- V5Ti in P-1, triclinic, (122) surface: DFT-r2SCAN vacuum work function 4.3 eV
- NiAs-type titanium monosulfide: DFT-r2SCAN rigidity modulus 83 GPa, Young's modulus 210 GPa
- IrCo in P-6m2, hexagonal: DFT-r2SCAN volume per atom 13 Å^3/atom
- Al2BaSb2O7 in R32, rhombohedral, (0001) surface: DFT-r2SCAN surface energy per unit area 0.7 J m⁻²
- Y3GaO in Cmcm: DFT-r2SCAN magnetization M 0.0 μB/atom
- C40 CrSi2 in P6222: DFT-HSE06 computed min. direct gap 1.61 eV [experiment: smallest direct gap 0.67 eV (optical absorption)]
- TiHf2N3 in P63/mmc, hexagonal: DFT-r2SCAN volume per atom 11 Å^3/atom
- Ti6Ge5 in Ibam, orthorhombic, (010) surface: DFT-r2SCAN vacuum work function 4.5 eV
- Co8Fe in I4/mmm, tetragonal: DFT-r2SCAN ΔEf 0.0 eV atom⁻¹
- MnMgTe2 in P-4m2, tetragonal: r2SCAN+rVV10 volume per atom 32 Å^3/atom
- SnSb2Te4 in R-3m, rhombohedral: r2SCAN+rVV10 computed energy band gap 0.3 eV
- sodalite-type Al6Sr4O12S: DFT-r2SCAN magnetization M 0.0 μB/atom
- BaCu3O4 in Cmmm: DFT-r2SCAN volume per atom 15 Å^3/atom [experiment: volume 14.80 Å³/atom (diffraction)]
- Ca5P3H in P63/mcm, hexagonal, ion: H, by: vacancy, directions: 1: r2SCAN+rVV10 (on a learned potential's structures, which DFT didn't relax again where its forces were small, with any size correction from that potential's own relaxations) diffusion barrier of hydrogen vacancies along the easiest route 0.42 eV
- BaTl2O2 in R-3m, rhombohedral: DFT-r2SCAN rigidity modulus 11 GPa, Young's modulus 30 GPa
- GaFe in R-3m, rhombohedral: PBEsol+DMFT at 600 K with a fixed double counting magnetic-ion PDOS normalized to the total DOS at the poorer DMFT gap edge (0 when the gap is absent or determined by a wide band) 0.00 %
- Al3FeSc4 in P4/mmm, tetragonal: DFT-r2SCAN ΔEf -0.4 eV atom⁻¹
- MgBaH4 in Cmcm, orthorhombic: DFT-HSE06 computed min. direct gap 3.60 eV, computed fundamental gap including spin–orbit effects 3.28 eV
- Ti8O13 in R-3, rhombohedral: r2SCAN+U magnetization M 0.0 μB/atom
- Ag2Al2Te3Se in C2: DFT-r2SCAN crystallographic density Dx 5.21 g cm⁻³, decomposition energy (negative if stable) 10 meV per atom, energy of cohesion 3.29 eV atom⁻¹
- Ir4SrB4 in P42/n, tetragonal, (110) surface: DFT-PBEsol surface energy per unit area 1.7 J m⁻²
- CoNd3Ge2 in Pnma, orthorhombic: DFT-r2SCAN (remark: 4f moments left out) magnetization M 0.0 μB/atom
- VNa4O4 in P-1, triclinic, (01-1) surface: DFT-r2SCAN ionization potential 2.4 eV
- MgCsH3 in R-3m, rhombohedral: DFT-r2SCAN H2 release energy 0.81 eV per molecule, relative mass loss Δm/m0 for the first H2 release step 0.31 %